Simulation summary

CHGNet 0.3.0 (machine-learned potential) run on Ni₂DyO₆ (No. 162) finished: mean atomic volume = 11.2 Å³ per atom
MS1 run on white tin (elemental tin), +1.2% (100) biaxial strain finished: mean atomic volume = 27.0 Å³ per atom [expt.: unstrained Sn (I41/amd): volume 27.05 Å³/atom (diffraction)]
BLYP+D3 run on BiSbTe₃ (No. 11) finished: mean atomic volume = 37.7 Å³ per atom
r2SCAN meta-GGA run on RuMoVTa (No. 99), +1.5% (100) biaxial strain finished: mean atomic volume = 15.4 Å³ per atom
DFT (PBEsol) run on Ti2VMoSi4 (Pmm2) finished: mean atomic volume = 14.1 Å³ per atom
DFT (PBEsol) run on Ga₂AlZn₃Y₆ (No. 71) finished: mean atomic volume = 22.0 Å³ per atom
MACE-MPA-0 (machine-learned potential) run on NbAlCa₂O₆ (No. 225) finished: mean atomic volume = 11.7 Å³ per atom
r2SCAN meta-GGA run on ZnNi₃C (No. 221), +0.8% (001) biaxial strain finished: mean atomic volume = 10.5 Å³ per atom
DFT (PBEsol) run on V₄CP₂N (No. 164) finished: mean atomic volume = 10.7 Å³ per atom
OFR2 run on AgH3N3C3O3Cl (R3m) finished: mean atomic volume = 12.8 Å³ per atom
DFT-LDA run on ZnAgY₄ (No. 123) finished: mean atomic volume = 24.5 Å³ per atom
r²SCAN+rVV10 run on Zn₂Pd₃Mg₃ (No. 71) finished: mean atomic volume = 15.2 Å³ per atom
rMS-RPBEl run on ZnPt2In (Pmm2), -0.5% biaxial strain in the (010) plane finished: mean atomic volume = 15.9 Å³ per atom
HSE06 hybrid DFT run on Li₂GeSSe₂ (No. 44) finished: mean atomic volume = 22.2 Å³ per atom
TM run on TaO (Fm-3m) finished: mean atomic volume = 11.2 Å³ per atom [expt.: volume 10.50 Å³/atom (diffraction)]
PET-MAD-S 1.6 (machine-learned potential) run on LaLu3N2Se2F2 (Cm) finished: mean atomic volume = 18.9 Å³ per atom
r²SCAN+D3(BJ)-ATM run on LiGaSe2 (I-42d) finished: mean atomic volume = 22.9 Å³ per atom [expt.: LiGaSe2 (Pna21): volume 22.98 Å³/atom (diffraction)]
r2SCAN meta-GGA run on Sn₈AgCuPd₂ (No. 139) finished: mean atomic volume = 23.2 Å³ per atom
CHGNet 0.3.0 (machine-learned potential) run on ordered Si₀.₅Ge₀.₅ (No. 194) (remark: doubtful: it relaxed to a cell whose proportions differ from the given one's by over 8%) finished: mean atomic volume = 17.6 Å³ per atom
GAM run on PdAuSn (F-43m) finished: mean atomic volume = 23.1 Å³ per atom
HSEsol run on Ti4Zn (I4/mmm), -1.2% biaxial strain in the (100) plane finished: mean atomic volume = 15.9 Å³ per atom
DFT (PBEsol) run on HgCd₂SeTe₂ (No. 44) (remark: doubtful: it relaxed to a cell whose proportions differ from the given one's by over 8%) finished: mean atomic volume = 32.2 Å³ per atom
SevenNet-l3i5 (machine-learned potential) run on Zn₃V₂NbTi₆ (No. 65) finished: mean atomic volume = 15.8 Å³ per atom
HSE06 hybrid DFT run on ZnCd₂Te₃ (No. 156), +0.5% (0001) biaxial strain finished: mean atomic volume = 33.4 Å³ per atom